DFT results

crystal, symmetry, system, theory, calculated energy gap [eV], experiment
cubic perovskite CsCdF3, Pm-3m, +2.4% shear strain between [001] and [110], PBE+D4, 3.26, -
HfN4Si2, R3m, -, r2SCAN, 2.77, -
hexagonal BN, -, "(0001) biaxial strain, ε = -1.5%", HSE06@PBE, 4.96, "unstrained BN (hexagonal, P63/mmc): band gap 6.4 eV (approximate)"
GeTa, P63/mmc, -, LDA, 0.00, -
AgRb5Te3, P-62m, pressurized to 4 GPa, HSE06@PBE, 1.62, -
ordered W0.5Mo0.5SSe, Pm, "(001) biaxial strain, ε = -3%", HSE06@PBE, 1.31, "W0.5Mo0.5SSe (alloy, P63/mmc): optical gap 1.74 eV (nanostructure, UV-Vis absorbance)"
YScGaN3, Imm2, -, r2SCAN0, 3.07, -
Mg3P2, P-3m1, -, r2SCAN, 1.64, Mg3P2 (Ia-3): band gap 1.6 eV (approximate value)
HfMo5N6, P-31m, -, PBEsol, 0.00, -
AgCu2In, F-43m, at the lattice parameters of Li2AgIn, LDA, 0.00, -
Mo4SeS7, Cm, +2.25% biaxial strain in the (001) plane, PBE+D3(BJ), 0.86, -
AgGaSSe, P3m1, at the lattice parameters of InGaSSe, PBE+D4, 0.00, "AgGaSSe (alloy, I-42d): band gap 2.33 eV (nanostructure, UV-vis absorption edge extrapolation)"